Computed values

orthorhombic CoNi₂Cu₃ (Pmmm), ε_[010] = -3%, uniaxial / LDA (VWN) / N(E) within ~0.2 eV of EF: 0.849 states/eV per atom / spin polarisation near the Fermi level: -57.35 % / max. atomic spin moment ms: 1.706 μB
tetragonal cesium superoxide, (001) biaxial strain, ε = -1% / SCAN / N(E) within ~0.2 eV of EF: 2.280 states/eV per atom / ⟨vF⟩: 0.955 10⁵ m/s / energy difference ΔE with respect to the unstrained lattice: 1.289 meV per atom / ⟨σ∥⟩ (tension positive): -0.672 GPa
cubic W₃GaN (Pm-3m) / revPBE / N(E) within ~0.2 eV of EF: 0.480 states/eV per atom
orthorhombic Ni₃Ag₃Al₂ (Pmm2), (001) biaxial strain, ε = +2% / PBEsol / N(E) within ~0.2 eV of EF: 0.601 states/eV per atom
Sb (Fm-3m) / LDA (VWN) / N(E) within ~0.2 eV of EF: 0.724 states/eV per atom / ⟨vF⟩: 13.23 10⁵ m/s
trigonal CoPtCu (P3m1), (0001) biaxial strain, ε = -0.8% / LDA / N(E) within ~0.2 eV of EF: 0.925 states/eV per atom / ⟨vF⟩: 3.722 10⁵ m/s / spin polarisation near the Fermi level: -61.51 % / max. atomic spin moment ms: 1.669 μB
β-AgLi (Pm-3m) / LDA / N(E) within ~0.2 eV of EF: 0.297 states/eV per atom / ⟨vF⟩: 9.046 10⁵ m/s
trigonal Ga₂NP (P3m1) / SCAN / N(E) within ~0.2 eV of EF: 0.071 states/eV per atom
trigonal V₄CN₃ (P3m1), ε_[11-20] = -0.75%, uniaxial / LAK / N(E) within ~0.2 eV of EF: 0.632 states/eV per atom
TaWS₄, two-dimensional crystal / PBE / N(E) within ~0.2 eV of EF: 0.406 states/eV per atom
tetragonal CoSbO₄ (I-4m2), (100) biaxial strain, ε = +1.6% / PBEsol / N(E) within ~0.2 eV of EF: 0.392 states/eV per atom / spin polarisation near the Fermi level: -54.24 % / energy difference ΔE with respect to the unstrained lattice: 5.973 meV per atom / ⟨σ∥⟩ (tension positive): 4.731 GPa
tetragonal KTi₂TaO₆ (P4mm), pressure: 15 GPa / r²SCAN (remark: not the ground state) / N(E) within ~0.2 eV of EF: 0.148 states/eV per atom / spin polarisation near the Fermi level: 66.31 % / max. atomic spin moment ms: 1.196 μB
orthorhombic RuCoB (Fmmm), keeping the FeCoB lattice / revPBE / N(E) within ~0.2 eV of EF: 1.049 states/eV per atom / spin polarisation near the Fermi level: -23.96 % / max. atomic spin moment ms: 0.987 μB
TiWRu2 (P4/mmm) / rSCAN / N(E) within ~0.2 eV of EF: 0.675 states/eV per atom / ⟨vF⟩: 4.654 10⁵ m/s
V2CN (P4/mmm), -2.4% biaxial strain in the (110) plane / r²SCAN / N(E) within ~0.2 eV of EF: 0.612 states/eV per atom / ⟨vF⟩: 4.900 10⁵ m/s / energy difference ΔE with respect to the unstrained lattice: 26.39 meV per atom / ⟨σ∥⟩ (tension positive): -21.09 GPa
Ti2MoVSi4 (Pmm2) / PBE / N(E) within ~0.2 eV of EF: 0.597 states/eV per atom
monoclinic CoNiGeSi (P2₁/m) / PBE / N(E) within ~0.2 eV of EF: 0.360 states/eV per atom
rhombohedral RuFe (R-3m) / r²SCAN (remark: not the ground state) / N(E) within ~0.2 eV of EF: 1.236 states/eV per atom / ⟨vF⟩: 3.668 10⁵ m/s / spin polarisation near the Fermi level: -8.46 % / max. atomic spin moment ms: 2.856 μB
hexagonal TiCu (P-6m2) / BLYP / N(E) within ~0.2 eV of EF: 1.173 states/eV per atom / ⟨vF⟩: 2.718 10⁵ m/s
cubic lanthanum ferrite (LaFeO₃) (Pm-3m) / PBEsol / N(E) within ~0.2 eV of EF: 0.466 states/eV per atom / spin polarisation near the Fermi level: -62.14 % / max. atomic spin moment ms: 2.248 μB / relative energy E_rel (reference: R-3c structure): 12.84 meV per atom; vs observed: LaFeO3 (orthorhombic perovskite, Pnma): ordered moment 4.6 μB (for Fe)
trigonal CoPt₂Ni₂Si₄ (P3m1), uniaxially strained by +1% along [0001], zero transverse strain / PBE / N(E) within ~0.2 eV of EF: 0.494 states/eV per atom / energy difference ΔE with respect to the unstrained lattice: 0.627 meV per atom / applied uniaxial stress (σ > 0 for tension): 1.485 GPa
orthorhombic NiCu (Pmmn), (001) biaxial strain, ε = +0.75% / PBE / N(E) within ~0.2 eV of EF: 0.972 states/eV per atom / ⟨vF⟩: 2.332 10⁵ m/s / spin polarisation near the Fermi level: -46.34 % / max. atomic spin moment ms: 0.305 μB
monoclinic Ag₂In (Cm), +2.4% (001) biaxial strain, out-of-plane dimension fixed / LDA / N(E) within ~0.2 eV of EF: 0.235 states/eV per atom / energy difference ΔE with respect to the unstrained lattice: 14.18 meV per atom / ⟨σ∥⟩ (tension positive): 4.898 GPa
ReSSe (R3m) / PBE+D3(BJ) / N(E) within ~0.2 eV of EF: 0.692 states/eV per atom / ⟨vF⟩: 3.512 10⁵ m/s